Compound  Symmetry  System  Functional  Remark  Volume [Å³ per atom]  expt.
orthorhombic Pd₂Ta  Immm  -  DFT-r2SCAN  -  16  volume = 15.36 Å³/atom (diffraction)
Sn₀.₂₅Cd₀.₇₅Se  P6₃mc  randomly substituted solid solution  r²SCAN+rVV10  The cell didn't keep the structure that is given, since its atoms moved up to 1.1 Å from their sites, so its values are those of a distorted form  29  -
trigonal Ge₂As₂Te₅  P3̄m1  -  r²SCAN+rVV10  -  27  -
Zr₀.₃₆₇Hf₀.₆₃₃S₃  P2₁/m  randomly substituted solid solution  r²SCAN+rVV10  -  21  -
LaPd₀.₂₅Y₀.₇₅O₃  Pnma  randomly substituted solid solution  DFT-r2SCAN  -  15  -
Mg₀.₇₆₇Sc₀.₂₃₃S  Fm3̄m  randomly substituted solid solution  DFT-r2SCAN  -  18  -
1T-niobium diselenide  -  -  r²SCAN+rVV10  -  22  NbSe2 (P-6m2): volume = 22.24 Å³/atom (diffraction)
hexagonal GST-147  -  -  r²SCAN+rVV10  -  32  -
V0.5Ir0.5O2  P42/mnm  random alloy  r²SCAN+U  -  10  -
trigonal AlLaSi₂  P3̄m1  -  DFT-r2SCAN  -  22  volume = 21.80 Å³/atom (diffraction)
Co₂Mn₀.₇₅Hf₀.₂₅Sn  Fm3̄m  randomly substituted solid solution  DFT-r2SCAN  -  14  -
Ca4Ti3O10  Pbca  -  DFT-r2SCAN  -  12  -
trigonal Fe₃La₂  P3̄m1  -  r²SCAN+rVV10  -  23  -
orthorhombic AsPO₄  Pnma  -  r²SCAN+rVV10  -  12  volume = 12.71 Å³/atom (diffraction)
triclinic bismuth octaborate  P1̄  -  DFT-r2SCAN  -  12  volume = 12.05 Å³/atom (293 K, diffraction)
monoclinic NbFeTe₂  P2₁/c  -  r²SCAN+rVV10  -  24  volume = 22.91 Å³/atom (293 K, diffraction)